Measurements on KI (Fm-3m) find a band gap of 6.2 eV (B1 (NaCl-type)). HSE06@PBE gives rock-salt KI a calculated minimum vertical band gap of 4.910 eV. DFT-HSE06 gives LiLaHfTiO6 (F-43m) (at 5 GPa) a calculated minimum vertical band gap of 3.936 eV. HSE06@PBE gives LuGaO3 (C2/m) a calculated minimum vertical band gap of 4.770 eV. Experiment gives Al2O3 (R-3c) a band gap of 8.8 eV. HSE06@PBE gives theta-Al2O3 (C2/m) a calculated minimum vertical band gap of 6.580 eV. DFT-HSE06 predicts that SrCdZnAs2 (P3m1) (+2% biaxial strain in the (0001) plane) has a calculated minimum vertical band gap of 0.701 eV. In the lab, NaBr (Fm-3m) shows a band gap of 7.5 eV (NaCl structure). DFT-HSE06 gives rock-salt NaBr (Fm-3m) a calculated minimum vertical band gap of 5.302 eV. Experiment gives unstrained SiC (cubic, F-43m) a smallest direct gap of 6.0 eV (300 K). DFT (LDA) predicts that 3C-SiC (F-43m) (+3% shear strain between [001] and [110]) has a calculated minimum vertical band gap of 4.316 eV. DFT-HSE06 gives a two-dimensional (2D) nanosheet of ScSbSeTe2 (-1.2% biaxial strain in its plane) a calculated minimum vertical band gap of 1.472 eV. PBE+D3(BJ) predicts that NaMgAs (P4/nmm) (+2.4% biaxial strain in the (001) plane, other dimensions held) has a calculated minimum vertical band gap of 1.012 eV. PBEsol0 gives Sn5S7Se3 (P3m1) (P3m1 order with 20% unlike pairs) a calculated minimum vertical band gap of 2.516 eV. PBE+D3(BJ) predicts that InAl3As4 (Amm2) has a calculated minimum vertical band gap of 0.972 eV. HSE03 gives In8P7Sb (Cm) a calculated minimum vertical band gap of 0.268 eV. DFT-PBE predicts that a two-dimensional (2D) nanosheet of HgZnCl4 has a calculated minimum vertical band gap of 2.629 eV. As measured, MgZnO2 (alloy, P63mc) has a band gap of 4.5 eV (film). HSE06@PBE predicts that MgZnO2 (Cm) has a calculated minimum vertical band gap of 3.646 eV. DFT-HSE06 predicts that PbSi5C6 (P3m1) has a calculated minimum vertical band gap of 1.704 eV. DFT-HSE06 gives GaAlPSb (P3m1) a calculated minimum vertical band gap of 0.802 eV. DFT-HSE06 gives Rb3ScI6 (Fm-3m) a calculated minimum vertical band gap of 3.636 eV. PBEsol+U gives Zn7S5Se2 (I-4m2) a calculated minimum vertical band gap of 2.150 eV. WC predicts that Ga5AlN6 (Cm) (-3.6% biaxial strain in the (001) plane) has a calculated minimum vertical band gap of 2.452 eV. B3LYP predicts that YH3O3 (P6_3) has a calculated minimum vertical band gap of 6.302 eV. DFT-HSE06 gives Cd2WMoO8 (P2) (-2.4% uniaxial strain along [001]) a calculated minimum vertical band gap of 4.019 eV. DFT-PBEsol gives Ba2TiSnO6 (P4/mmm) (+1% biaxial strain in the (001) plane) a calculated minimum vertical band gap of 2.035 eV. HSE06@PBE predicts that BaPbHfZrO6 (Pmmm) (-2% uniaxial strain along [010]) has a calculated minimum vertical band gap of 4.786 eV. Measurements on WMoS2Se2 (alloy, P63/mmc) find an optical gap of 1.74 eV (nanostructure, UV-Vis absorbance). GFN1-xTB (tight binding) gives WMoS2Se2 (P-6m2) (-1% uniaxial strain along [1-100]) a calculated minimum vertical band gap of 1.483 eV. GW (G0W0 from PBE) predicts that Ge4SSe3 (Pm) has a calculated minimum vertical band gap of 1.286 eV. When GaP (F-43m) is measured, the smallest direct gap is 2.77 eV (E0 transition). rev-vdW-DF2 predicts that GaP (P6_3/mmc) has a calculated minimum vertical band gap of 0.846 eV. DFT-HSE06 gives InAl3O6 (R-3) (on the lattice of InGa3O6) a calculated minimum vertical band gap of 4.492 eV. Experimentally, unstrained SnS2 (CdI2 type, P-3m1) has a smallest direct gap of 2.88 eV (single crystal, forbidden direct transitions, optical absorption). PBE+D3(BJ) gives 4H-SnS2 (P6_3mc) (+1.6% biaxial strain in the (0001) plane) a calculated minimum vertical band gap of 1.330 eV. HSE06@PBE predicts that Ru4GeSi3 (R3) (-1.5% uniaxial strain along [0001]) (remark: doubtful: the step to a band edge, which was taken from another method's bands, may not hold here) has a calculated minimum vertical band gap of 0.363 eV. RPBE gives AgLiTaNbO6 (R3) (on the lattice of NaLiTaNbO6) a calculated minimum vertical band gap of 2.233 eV. DFT-HSE06 predicts that Bi2O2Se (I4/mmm) (+3% shear strain between [100] and [001]) has a calculated minimum vertical band gap of 1.992 eV. DFT-PBEsol predicts that ScYO3 (R3c) has a calculated minimum vertical band gap of 4.578 eV.